DFT results

Q: What does r2SCAN+D3(BJ) give for 1T-TiS2 in P-3m1?
A: The lattice constant a is 3.403 Å and the lattice constant c is 5.685 Å.
As measured, TiS2 (P-3m1) has a = 3.408, c = 5.701 Å (CdI2 type).

Task: estimate the MACE-MPA-0 (machine-learned potential) result for Sr on the Ba site in BaSi2 in P6/mmm (1-in-12 replacement).
Answer: substitution energy 0.0 eV

Q: What does DFT (PBE) give for neutral interstitial H in Nb5Te4 in I4/m (periodic cell with 27 atoms)?
A: The density of states within about 0.4 eV of the Fermi level is 0.600 states/eV per atom.

Task: estimate the DFT (PBEsol) result for the (010) surface of HfZrO4 in Pc (5.0 Å film).
Answer: ionization potential 7.2 eV

Task: estimate the DFT (r2SCAN) result for a slab cut parallel to the (110) plane of MnCoAl2 (~8 Å thick).
Answer: net moment 0.9 μB per atom

Task: estimate the DFT (PBEsol) result for MnFeCoNi in Pmm2.
Answer: lattice constant a 2.437 Å, lattice constant b 3.474 Å, lattice constant c 4.886 Å, density 9.169 g/cm³, mean distance to the nearest neighbour 2.396 Å and shortest distance between two atoms 2.383 Å

Task: estimate the DFT (r2SCAN) result for Na3Bi in Fm-3m.
Answer: volume 27 Å³ per atom

Q: What does DFT (r2SCAN) give for a (11-20)-oriented surface of TiO2 in P6222 (6.7 Å thick film)?
A: The ionization potential is 7.2 eV.
Measurements on TiO2 (anatase, I41/amd) find an ionisation energy of 7.3 eV (valence band maximum relative to vacuum).

Task: estimate the r2SCAN+rVV10 result for a neutral Br-on-Pb antisite (site 2 of 3) in PbBr2 in P3m1 (36-site supercell, μ_Br at the Br-rich limit).
Answer: defect formation energy 0.0 eV

Q: What does DFT (r2SCAN) give for Sr6AlGaN6 in P-6?
A: The elastic Debye temperature is 371.1 K.

Task: estimate the hybrid DFT (HSE06) result for a (001)-oriented surface of γ-SnF2 in P41212 (6.2 Å thick film) (remark: doubtful: the step to a band edge, which was taken from another method's bands, may not hold here).
Answer: calculated smallest direct gap 4.226 eV

Q: What does SevenNet-0 (machine-learned potential) give for a (100)-oriented surface of La2Sb in I4/mmm (6.9 Å thick film)?
A: The surface energy is 0.5 J/m².

Task: estimate the RPBE result for a 2D sheet of In6Se5S in Cm (number of layers: 1) (remark: doubtful).
Answer: ionization potential 6.0 eV

Task: estimate the BLYP result for Sn substituting for Si (next to 4 Al, 2 In and 3 Mg) in MgInAl2Si2 in Pmn21 (1 in 8).
Answer: density of states within about 0.4 eV of the Fermi level 0.339 states/eV per atom

Task: estimate the DFT (PBE) result for a neutral N vacancy in WVN2 in P63/mmc (32-atom cell, from the pure elements).
Answer: defect formation energy 2.5 eV

Q: What does DFT (r2SCAN) give for zinc blende BP (remark: doubtful: it includes the strain energy of another functional's geometry)?
A: The energy of formation is -0.5 eV per atom.
In experiments on it, the formation enthalpy is -115.5 kJ/mol (cubic, 298 K).

Q: What does HSEsol give for TiAsCl in P3m1?
A: The calculated smallest direct gap is 1.576 eV.

Task: estimate the PBE+D3(BJ) result for a (110)-oriented surface of GaAs (22.4 Å thick film) (remark: doubtful: it includes the strain energy of another functional's geometry).
Answer: surface energy 0.8 J/m²
In the lab, it shows a surface energy of 0.87 J/m² ((110) face, fracture energy, fracture experiments).

Task: estimate the DFT (PBEsol) result for the (110) surface of β-ZrSi in Cmcm (10.5 Å film).
Answer: mean distance to the nearest neighbour 2.554 Å, distance between the film's outermost nuclei 8.966 Å and shortest distance between two atoms 2.422 Å

Task: estimate the DFT (LDA) result for a (11-20)-oriented surface of MnBi in P63/mmc (4.1 Å thick film).
Answer: mean distance to the nearest neighbour 2.663 Å, distance between the film's outermost nuclei 2.778 Å and shortest distance between two atoms 2.663 Å

Q: What does PET-OMat-S (machine-learned potential) give for ScTi3N4 in Cmmm?
A: The energy of formation is -1.8 eV per atom.

Task: estimate the DFT (PBE) result for a (100)-oriented surface of Na3VO4 in I-42m (10.0 Å thick film).
Answer: ionization potential 5.2 eV

Q: What does PET-MAD-S 1.6 (machine-learned potential) give for a (001)-oriented surface of W2MoSi6 in C222 (19.8 Å thick film)?
A: The surface energy is 1.9 J/m².

Q: What does DFT (PBEsol) give for As substituting for P in BaIr2P2 in I4/mmm (10% As)?
A: The lattice constant a is 3.950 Å, the lattice constant c is 12.54 Å, the mean distance from the doped site to its 4 nearest neighbours is 2.491 Å and the change in volume per atom is 0.678 %.

Task: estimate the DFT (r2SCAN) result for Sn substituting for P (next to 3 Ga and 1 In) in InGa2P3 in Cm (under -3.6% of biaxial strain in the (11-20) plane ({110} on the underlying cubic axes), 1 in 12).
Answer: substitution energy 2.3 eV

Task: estimate the HSE06@PBE result for a neutral Ga-on-Al antisite in Ga3AlO6 in Cm (40-atom cell).
Answer: calculated widest gap near the Fermi level 4.438 eV and calculated gap between filled and empty levels 4.438 eV
As measured, Al0.5Ga1.5O3 (alloy, monoclinic beta, C2/m) has a band gap of 5.15 eV (film, XPS energy loss onset).

Q: What does r2SCAN+SOC give for Nb4CN2 in I-4m2?
A: The density of states within about 0.4 eV of the Fermi level is 0.425 states/eV per atom.

Q: What does DFT (PBEsol) give for the (110) surface of orthorhombic tridymite (SiO2) in C2221 (13.0 Å film)?
A: The ionization potential is 7.0 eV.
Measurements on SiO2 (amorphous) find an ionisation energy of 9.4 eV.

Q: What does DFT (r2SCAN) give for a neutral Al vacancy (next to 8 Al and 4 Ti) in TiTaAl6 in P4/mmm (32-atom cell, from the pure elements)?
A: The defect formation energy is 2.4 eV.

Task: estimate the DFT (LDA) result for a (100)-oriented surface of TiW in Cmmm (6.3 Å thick film).
Answer: density of states within about 0.2 eV of the Fermi level 1.682 states/eV per atom

Task: estimate the DFT (r2SCAN) result for GaAlBiAs in I212121 (remark: doubtful: it includes the strain energy of another functional's geometry).
Answer: energy of mixing from GaAlBi2 and GaAlAs2 in the P-4m2 structure 33.62 meV/atom

Q: What does DFT (PBE) give for Cd3HgZnTe5 in Cm?
A: The volume is 35 Å³ per atom.